Computed values

Within r²SCAN, Ba4Al6O13 in C2 is found to have a theoretical E_gap of 3.61 eV. Within DD-r²SCANH with spin-orbit coupling, Mg2Si2As3P in C2 is found to have a theoretical E_gap of 2.02 eV. NH₄Cl phase III was studied in r²SCAN, with a whole hole, where its full-core-hole (FCH) N 1s photoabsorption cross section at the lowest-energy peak equals 7.922 Mb, its position of the lowest-energy peak in the nitrogen K-edge X-ray absorption spectrum calculated with a full 1s core hole equals 405.8 eV, its N K-edge energy at the first inflection point (full core hole) equals 405.3 eV and its energy of the strongest N K-edge peak (full core hole) equals 405.8 eV. Within r²SCAN+rVV10, In₄Te₇Se₃ in Pm, no. 6 is found to have a crystallographic density Dx of 5.78 g/cm^3, an E_hull (compound itself excluded from the hull) of 12 meV per atom and a cohesive energy Ec of 2.97 eV atom⁻¹. Pb₃Te₂Se in P3̄m1, no. 164 was studied in r²SCAN+rVV10, where its magnetization M equals 0.00 μB/atom. The (112̄2) surface of LaSi₂ in P6/mmm, no. 191 was studied in r²SCAN, where its surface energy per unit area equals 0.75 J m-2. Within r²SCAN+rVV10, SnBi₆Sb₂Se in R3m, no. 160 is found to have a formation energy of -0.08 eV atom⁻¹. Li₂ZnGa in F4̄3m, no. 216 was studied in r²SCAN, where its optical transmission window width above the lowest-energy plasmon equals 0.27 eV, its hyperbolic bandwidth equals 0.00 eV, its CIE 1976 a,b chroma equals 50, its CIELAB L* equals 72, its red–green coordinate a* equals 48 and its CIELAB yellow-blue coordinate b* equals 15. Within r²SCAN, KNaMgBr₂Cl₂ in Pnma, no. 62 is found to have a r2SCAN high-frequency relative permittivity of 2.31. CrRe₄N₃ in P6̄m2, no. 187 was studied in revTPSS, where its formation energy equals -0.12 eV atom⁻¹. Within r²SCAN, Li₂SiO₃ in Cmc2₁, no. 36 is found to have a crystallographic density Dx of 2.55 g/cm^3, an E_hull (compound itself excluded from the hull) of -42 meV per atom and a cohesive energy Ec of 5.46 eV atom⁻¹. Experiment gives it a density of 2.52 g/cm³ (298 K). Within Boltzmann equation in PET-MAD, on a structure that the potential relaxed and DFT didn't, Na3Ag2GaS4 in P21/c (temperature: 300) is found to have a mean lattice thermal conductivity κL at 300 K (BTE, machine learning potential) of 0.45 W/mK, a lattice thermal conductivity along the most conductive direction at 300 K from the Boltzmann transport equation with a machine-learned potential of 0.57 W/mK, a lattice contribution to the thermal conductivity at 300 K, minimized over direction (Boltzmann equation, ML interatomic potential) of 0.38 W/mK, a ratio of maximum to minimum directional lattice thermal conductivity at 300 K from the Boltzmann transport equation with a machine learning interatomic potential of 1.52, a mean phonon thermal conductivity κph at 300 K for isotopically pure material (Boltzmann transport, machine-learned force field) of 0.45 W/mK and an average phonon linewidth as a percentage of frequency at 300 K from a BTE calculation with a machine learning potential (MLP) of 7.77 %. Within r²SCAN, PmPt₂B₂C in I4/mmm, no. 139 is found to have a volume per atom of 13.2 A^3/atom. Within HSE06, Cs₄TiO₄ in P1̄, no. 2 is found to have a theoretical E_gap of 3.85 eV. Within r²SCAN+rVV10, KAu8Ga14 in P-3m1 (metal: K, role: anode) is found to have a mean discharge potential against potassium with a lower cut-off of 0.05 V of 0.35 V, a capacity for potassium uptake on discharge to 0.05 V of 132 mAh/g and a ΔV/V (K half-cell, discharged to 0.05 V) of 106 %. Within r²SCAN, Re₃CN in P6₃mc, no. 186 is found to have a shear modulus μ of 237 GPa and a Young's modulus E of 595 GPa. Cs2AgNbTe4 in Fddd was studied in HSE06, where its theoretical E_gap equals 1.90 eV. Within r²SCAN, MgNb₂N₃ in P6₃/mcm, no. 193 is found to have a magnetization M of 0.00 μB/atom. Within r²SCAN, CaLaTi₂O₅N in Pc, no. 7 is found to have a shear modulus μ of 100 GPa and a Young's modulus E of 254 GPa. Sr₂YN₂ in R3̄m, no. 166 was studied in r²SCAN, where its incompressibility equals 48 GPa. Fe₂Al₂As₂O₉ in Pbam, no. 55 (temperature: 300) was studied in Boltzmann equation in r²SCAN+U, where its mean relative phonon linewidth at 300 K (r2SCAN+U) equals 1.6 % and its proportion of κ_lat due to intermode phonon tunnelling at 300 K (Boltzmann transport, r²SCAN+U) equals 6.00 %. Within Boltzmann equation in r²SCAN, calcite-type ScBO₃ (temperature: 300) is found to have an orientation-averaged phonon thermal conductivity at 300 K from r²SCAN Boltzmann transport calculations of 17.94 W/mK, a lowest principal lattice thermal conductivity at 300 K from the phonon Boltzmann equation with r2SCAN force constants of 17.13 W/mK, a κL anisotropy (max/min) at 300 K from the r²SCAN phonon BTE of 1.07, a mean phonon Γ/ω at 300 K (r2SCAN BTE) of 1.10 % and a ratio of coherence conductivity κc to total lattice thermal conductivity κL at 300 K (BTE with the r2SCAN functional) of 2.00 %. Experiment gives it a thermal conductivity of 23 W/(m K) (along c, 300 K, absolute steady-state longitudinal heat flow). AlTe in R3m, no. 160 was studied in HSE06, where its theoretical minimum direct energy gap equals 2.42 eV. The (112̄0) surface of WC-type RuB was studied in r²SCAN, where its vacuum work function equals 4.29 eV.